{"formula": "rock-salt NaBr", "sg": "Fm-3m", "case": "at 4.5 GPa", "xc": "r2SCAN", "mean atomic volume [Å³ per atom]": 22.6, "experiment": "NaBr (Fm-3m) at ambient pressure: volume = 26.64 Å³/atom (diffraction)"}
{"formula": "ZrTaS3Te", "sg": "P3m1, #156", "case": "under 0.5 GPa pressure", "xc": "r2SCAN+rVV10", "D(E) averaged from about 0.2 eV below to about 0.2 eV above E_F [states/eV per atom]": 0.526}
{"formula": "KVSe2 (potassium vanadium selenide)", "sg": "R3m, #160", "xc": "PET-OMat-S (machine-learned potential)", "Voigt–Reuss–Hill shear modulus [GPa]": 14.70, "Young's modulus (Voigt–Reuss–Hill average) [GPa]": 39.51, "elastic tensor component C11 [GPa]": 52.96, "elastic tensor component C12 [GPa]": 38.83, "elastic tensor component C13 [GPa]": 29.32, "elastic tensor component C33 [GPa]": 82.43}
{"formula": "Se (elemental selenium)", "sg": "Pbam, #55", "xc": "PBEsol+D3(BJ)", "remark": "doubtful: it relaxed to a cell whose proportions differ from the given one's by over 8%", "D(E) averaged from about 0.2 eV below to about 0.2 eV above E_F [states/eV per atom]": 0.464, "mean Fermi speed [10⁵ m/s]": 11.88, "ΔE (vs. C2/m phase) [meV/atom]": 3.11}
{"formula": "NaFeO2 (sodium ferrite)", "sg": "R-3m, #166", "case": "collinear AFM, moments changing sign from one (10-11) plane to the next", "xc": "LDA", "net spin moment [μB per atom]": 0.00}
{"formula": "intermetallic AlCo3", "sg": "Pm-3m, #221", "xc": "PBE", "bulk elastic modulus [GPa]": 186}
{"formula": "In3Pt3BC", "sg": "Amm2, #38", "xc": "PBE", "mass density [g cm⁻³]": 9.209, "⟨d_NN⟩ [angstrom]": 2.358, "unit cell dimension a [angstrom]": 3.199, "lattice constant b [angstrom]": 6.779, "unit-cell parameter c [angstrom]": 15.84, "avg. NN distance at the In site (2 neighbors) [angstrom]": 2.915}
{"formula": "Cs2AuTlI6 (cesium gold thallium iodide)", "sg": "P4/mmm, #123", "case": "under 8 GPa pressure", "xc": "r2SCAN", "remark": "doubtful", "D(E) averaged from about 0.2 eV below to about 0.2 eV above E_F [states/eV per atom]": 0.164}
{"formula": "LaI2", "case": "sheet", "xc": "PW91", "work function φ [eV]": 3.98}
{"formula": "wurtzite CdTe", "sg": "P63mc", "case": "-0.5% biaxial strain in the (0001) plane", "xc": "SevenNet-0 (machine-learned potential)", "strain energy [meV/atom]": 0.319, "⟨σ_∥⟩ (tension positive) [GPa]": -0.281}
{"formula": "alpha-PbO2-type titanium(IV) oxide", "case": "[001] axis strained uniaxially by +0.5%", "xc": "PET-MAD-S 1.6 (machine-learned potential)", "mean atomic volume [Å³ per atom]": 10.2, "experiment": "unstrained TiO2 (P42/mnm): volume = 10.41 Å³/atom (diffraction)"}
{"formula": "ZrCr2MoN4", "sg": "P3m1", "xc": "LDA", "remark": "not the ground state; doubtful: the run may have ended in a false, metastable or unconverged electronic or spin state", "D(E) averaged from about 0.2 eV below to about 0.2 eV above E_F [states/eV per atom]": 0.692, "spin polarisation near the Fermi level [%]": 0.21, "maximum local spin moment [μ_B]": 1.438}
{"formula": "GaAs (gallium monoarsenide)", "case": "[110] axis strained uniaxially by +0.8%", "xc": "SevenNet-0 (machine-learned potential)", "remark": "without LO-TO splitting", "highest Γ-point phonon frequency [cm⁻¹]": 217, "experiment": "unstrained GaAs (F-43m): highest zone-centre phonon = 269.1 cm⁻¹ (polycrystal, 295 K, micro-Raman)"}
{"formula": "GaSe (gallium monoselenide)", "case": "nanosheet, uniaxially strained in-plane by -3%, normal to a shortest lattice vector", "xc": "PBE", "remark": "without LO-TO splitting", "highest Γ-point phonon frequency [cm⁻¹]": 298}
{"formula": "Ru2MoNi", "sg": "P2/m", "xc": "PBEsol", "D(E) averaged from about 0.2 eV below to about 0.2 eV above E_F [states/eV per atom]": 1.143, "mean Fermi speed [10⁵ m/s]": 2.878}
{"formula": "fcc Ir", "sg": "Fm-3m", "xc": "GFN1-xTB (tight binding)", "Voigt–Reuss–Hill shear modulus [GPa]": 108.8, "Young's modulus (Voigt–Reuss–Hill average) [GPa]": 278.6, "elastic tensor component C11 [GPa]": 349.6, "elastic tensor component C12 [GPa]": 141.8, "elastic tensor component C44 [GPa]": 112.3, "experiment": "shear modulus = 214 GPa, Young's modulus = 517 GPa, C11 = 590 GPa (fcc), C12 = 242 GPa (single crystal, 300 K), C44 = 256 GPa (fcc, 298 K)"}
{"formula": "TaNbO5", "sg": "Pm", "xc": "r2SCAN", "calculated smallest direct gap [eV]": 2.804}
{"formula": "half-Heusler PtHfGe", "sg": "F-43m, #216", "xc": "PBE", "direction-averaged hole mass m_h (harmonic mean) [mₑ]": 0.297, "Voigt–Reuss–Hill shear modulus [GPa]": 61.00, "Young's modulus (Voigt–Reuss–Hill average) [GPa]": 161.2, "elastic tensor component C11 [GPa]": 207.1, "elastic tensor component C12 [GPa]": 121.8}
{"formula": "Hf2Zr2NbO10 (hafnium zirconium niobium oxide)", "sg": "R-3m, #166", "xc": "MACE-MPA-0 (machine-learned potential)", "mean atomic volume [Å³ per atom]": 11.1}
{"formula": "rock-salt VC", "sg": "Fm-3m", "xc": "PBE", "D(E) averaged from about 0.2 eV below to about 0.2 eV above E_F [states/eV per atom]": 0.571, "mean Fermi speed [10⁵ m/s]": 4.620, "ħω_p (directional average) [eV]": 6.083, "ρ × λ (directional average) [10⁻¹⁶ Ω m²]": 6.420}
{"formula": "ZnCd3Se2Te2", "sg": "Cm, #8", "case": "[001] axis strained uniaxially by -2%", "xc": "LDA", "direction-averaged hole mass m_h (harmonic mean) [mₑ]": 0.142, "strain energy [meV/atom]": 1.767, "stress along the uniaxial loading direction (positive for tension) [GPa]": -0.963}
{"formula": "tetragonal lead(II) titanate", "xc": "r2SCAN", "ΔE (vs. Pm-3m phase) [meV/atom]": -21.72}
{"formula": "intermetallic Fe5Co3", "sg": "Im-3m, #229", "case": "+1.6% (001) biaxial strain", "xc": "PBEsol", "net spin moment [μB per atom]": 2.29}
{"formula": "WMo7N8 (tungsten molybdenum nitride)", "sg": "P3m1, #156", "case": "+0.5% (0001) biaxial strain", "xc": "PBEsol", "calculated band gap [eV]": 0.00}